Zr₂Ti₃NbN₆ [Pmm2], neutral N vacancy (V_N) (site 4 of 6), 48-atom cell, from the pure elements
functional: r2SCAN+rVV10
defect formation energy: 3.06 eV

Ca2Cu4ZnGe3 [P-4m2], neutral Zn-on-Cu antisite (site 2 of 3), 30-atom cell
functional: r²SCAN
density of states within about 0.4 eV of the Fermi level: 0.368 states/eV per atom

Y₃PdNiCuAl₃ [P3]
functional: HSE12
density of states within about 0.4 eV of the Fermi level: 0.518 states/eV per atom

TaV₂Ru [F-43m], neutral Ta vacancy (Vac_Ta), 32-atom cell, from the pure elements
functional: MACE-MPA-0 (machine-learned potential)
defect formation energy: 2.98 eV

Zn₇S₆Te [R3m], neutral antisite Te on the Zn sublattice (Te_Zn) (site 7 of 7), 42-atom cell, from the pure elements
functional: r²SCAN
defect formation energy: 3.36 eV

Sr₂CdAs₂ [Cmc2₁], neutral Sr vacancy (V_Sr) (5-fold site), 30-atom cell
functional: PBEsol+D3(BJ)
calculated widest gap near the Fermi level: 0.632 eV
calculated gap between filled and empty levels: 0.000 eV

Cs₂Rb₂OAt₂ [I4/mmm]
functional: GGA-PBEsol
energy of formation: -1.34 eV/atom

BaCuBi [P-6m2], neutral Bi vacancy, 24-atom cell
functional: mBEEF
density of states within about 0.4 eV of the Fermi level: 0.429 states/eV per atom

Mg₂SiO₄ [P-3m1], In atom occupying a Si lattice site (In_Si), 25% In
functional: GGA-PBEsol
net spin moment of the cell: 0.907 μB
largest spin moment on one atom: 0.226 μB

Ni₄Au₂Si₇, (001) slab, about 8 Å thick, with Co for the outermost Ni
functional: LDA
work function: 5.07 eV

Mn₃FeNi₁₂ [Cmmm], neutral interstitial H (Hᵢ), 32-atom cell, from the pure elements
functional: r2SCAN+rVV10
remark: doubtful: it includes the strain energy of another functional's geometry
defect formation energy: -0.01 eV

Ca4PdPt3In2 [P1]
functional: r2SCAN+SOC
remark: doubtful: it includes the strain energy of another functional's geometry
energy of formation: -0.91 eV/atom

SrPtTeO₆(11-20) surface [P312], 7.9 Å film
functional: LDA
ionization energy: 6.01 eV

HfZrN₂O [I4mm]
functional: HSE
density: 5.968 g/cm³
mean distance to the nearest neighbour: 2.025 Å
mean distance from Hf to its 5 nearest neighbours: 2.102 Å
mean distance from Zr to its 5 nearest neighbours: 2.112 Å

ordered In₀.₃₇₅Ga₀.₂₅Al₀.₃₇₅P [Pm], neutral antisite P on the Ga sublattice (P_Ga) (site 1 of 2), 32-atom cell, from the pure elements
functional: HSE
remark: doubtful: it includes the strain energy of another functional's geometry
defect formation energy: 3.01 eV

MgTiTa(110) surface [P4/nmm], 4.6 Å film
functional: r2SCAN+SOC
work function: 4.03 eV

Bi₂Te₃ [R3m], two-dimensional structure, 3 layers
functional: r2SCAN+D4
mean electron mass: 0.10 m_e

SrCa2PSb [P4mm]
functional: GGA-PBEsol
bulk modulus: 30 GPa

Mg2YNi, (001) film, about 12 Å thick (on the ordered crystal's own axes)
functional: v2-sregTM
density of states within about 0.2 eV of the Fermi level: 0.558 states/eV per atom

PbCdSn2Te4 [P-1], Sb substituting for Sn, 1 in 8
functional: HSE
calculated gap between filled and empty levels: 0.000 eV

Sr₂AgAl(010) surface [P2₁/m], 9.3 Å film
functional: vdW-DF3-opt2
calculated band gap: 0.00 eV

ScZnRhO₄ [Imma], neutral Zn vacancy (V_Zn), 28-atom cell, from the pure elements
functional: r²SCAN
defect formation energy: 4.40 eV

cubic AlSb
functional: HSE
shear modulus (Hill average): 32.75 GPa
Young's modulus (Hill average): 82.29 GPa
elastic constant C11: 87.19 GPa
elastic constant C12: 40.82 GPa
elastic constant C44: 41.27 GPa
Poisson's ratio (Hill average): 0.256
observed: shear modulus = 31.9 GPa, Young's modulus = 79.4 GPa (zincblende, isotropic polycrystal average), C11 = 87.7 GPa (cubic), C12 = 44.27 GPa (single crystal, 300 K), C44 = 41.6 GPa (300 K), Poisson's ratio = 0.26 (polycrystal, 298 K)

SrPdRuGe2 [I-4m2], (100) surface, 6.3 Å film
functional: optB88-vdW
work function: 3.92 eV

L12 PtNi₃(311) surface [Pm-3m], 4.3 Å film
functional: GGA-PBEsol
work function: 5.26 eV

HfZrSnS₆ [R3], two-dimensional structure, 3 layers
functional: optB88-vdW
ionization energy: 6.91 eV

TiAg₄(100) surface [I4/m], 12.8 Å film
functional: r²SCAN
surface energy: 1.64 J/m2

SrMg₅Y₄ [P4/mmm]
functional: GGA-PBEsol
density of states within about 0.4 eV of the Fermi level: 1.010 states/eV per atom

L21 YAg₂In(110) surface, 7.3 Å film
functional: HSE
calculated band gap: 0.00 eV

Sc₄Zn(101) surface [I4/mmm], 9.6 Å film
functional: r²SCAN
calculated band gap: 0.00 eV

LiTlSe2 [I-42d], (110) surface, 4.2 Å film
functional: sX-LDA
ionization energy: 6.42 eV

Sr₄Ca₃Au₂(010) surface [C2/m], 6.2 Å film
functional: GGA-PBEsol
surface energy: 0.53 J/m2